DFT results

Q: What does BEEF-vdW give for Y₂Ni₂In in #71?
A: The calculated energy band gap is 0.0 eV.

Task: estimate the BEEF-vdW result for PdCo3Ni3 in R3m.
Answer: magnetic moment per atom 1.0 μ_B/atom

Q: What does PBEsol give for ordered RbTe₀.₇₅Se₀.₂₅ in #6 (under biaxial strain of +1.5% in the (001) plane)?
A: The electron band mass is 0.60 m_0.

Q: What does HSE06 give for Lu2Sc3GaN6 in Pm?
A: The atomic volume is 12 Å³/atom.

Q: What does HSE06 give for TiSe in #187?
A: The calculated energy band gap is 0.0 eV.

Task: estimate the HSE06 result for MgMoO4 in C2/c (remark: doubtful).
Answer: hole eff. mass (directional harmonic avg.) 1.441 m_0

Q: What does HSE06 give for ZrRu₅Si₄ in #123?
A: The density of states N(E) averaged over approximately EF ± 0.2 eV is 0.272 states/eV per atom.

Task: estimate the r2SCAN result for Mn3NbZn8 in P3m1.
Answer: atomic volume 15 Å³/atom

Q: What does PBEsol give for ScRh₂PtB in #123?
A: The formation energy from the elements is -0.8 eV atom⁻¹.

Task: estimate the r2SCAN result for TlAlW₂O₈ in #164.
Answer: median of the optical transition energies 8.104 eV

Experiment gives C13H12N2O2 (P-1) at ambient pressure a volume of 10.06 Å³/atom (298 K, diffraction).
Q: What does HSE06+D3(BJ) give for C13H12N2O2 in P-1 (at 3 GPa)?
A: The atomic volume is 8 Å³/atom.

Q: What does WC give for NbN in Fm-3m (at 1.5 GPa)?
A: The average band velocity magnitude at EF is 8.751 10⁵ m/s.

Task: estimate the HSE06+D3 result for CSe₂ in #136 (shear strain of +0.75% between the [110] and [001] directions).
Answer: calculated energy band gap 3.3 eV

Task: estimate the HSE06+D3(BJ) result for Sr₂Al₂Te₅ in #164 (with the lattice vectors of Ca₂Al₂Te₅).
Answer: calculated lowest direct bandgap 1.058 eV

Q: What does PBEsol give for AgInTe₂ in #122 (P = 3 GPa) (remark: doubtful: the gap is so narrow that the bands may be inverted)?
A: The hole eff. mass (directional harmonic avg.) is 0.067 m_0.

Q: What does r2SCAN give for MnZnGa4O8 in F-43m?
A: The lattice constant a is 8.404 Å, the theoretical density is 5.899 g/cm^3, the mean nearest-neighbor separation is 1.993 Å, the minimum first-shell coordination distance d_min of Zn is 1.991 Å and the longest Zn–neighbour distance in the first coordination sphere is 1.991 Å.

Q: What does PBEsol give for MnAg₂ in #12?
A: The atomic volume is 16 Å³/atom.

Task: estimate the optB88-vdW result for ZrPtS₄ in #10 (+1% axial strain in the [001] direction).
Answer: calculated lowest direct bandgap 0.900 eV

When unstrained C (2H graphite, P63/mmc) is measured, a = 2.47, c = 6.724 Å (X-ray powder diffraction). When unstrained C (graphite, P63/mmc) is measured, the density is 2.2 g/cm³ (293 K, average).
Task: estimate the r2SCAN+rVV10 result for hexagonal graphite (C) (-0.75% axial strain in the [11̄00] direction).
Answer: lattice constant a 2.444 Å, unit-cell parameter c 6.645 Å, theoretical density 2.310 g/cm^3, mean nearest-neighbor separation 1.410 Å, minimum first-shell coordination distance d_min of C 1.410 Å and longest C–neighbour distance in the first coordination sphere 1.417 Å

Q: What does vdW-DF3-opt2 give for Ti5Ir in P4/mmm (remark: doubtful: it includes the strain energy of another functional's geometry)?
A: The formation energy from the elements is -0.3 eV atom⁻¹.

Task: estimate the PBEsol+DMFT result for CoPt₂Al₂ in #44.
Answer: maximum long-time d-shell magnetic moment in the paramagnetic phase 0.302 μB, largest instantaneous d-electron local moment 1.436 μB and quasiparticle mass enhancement 1.320

Task: estimate the HSE06 result for Ti₃NbCu₂ in #123.
Answer: calculated energy band gap 0.0 eV

Experiment gives BiAgSe2 (P-3m1) a formation enthalpy of -94.1 kJ/mol (298 K, EMF).
Task: estimate the PBEsol result for BiAgSe₂ in #113.
Answer: formation energy from the elements -0.2 eV atom⁻¹

Q: What does PET-OMat-S (machine-learned potential) give for Pb₂Zn₄SSe₅ in #156?
A: The formation energy from the elements is -0.6 eV atom⁻¹.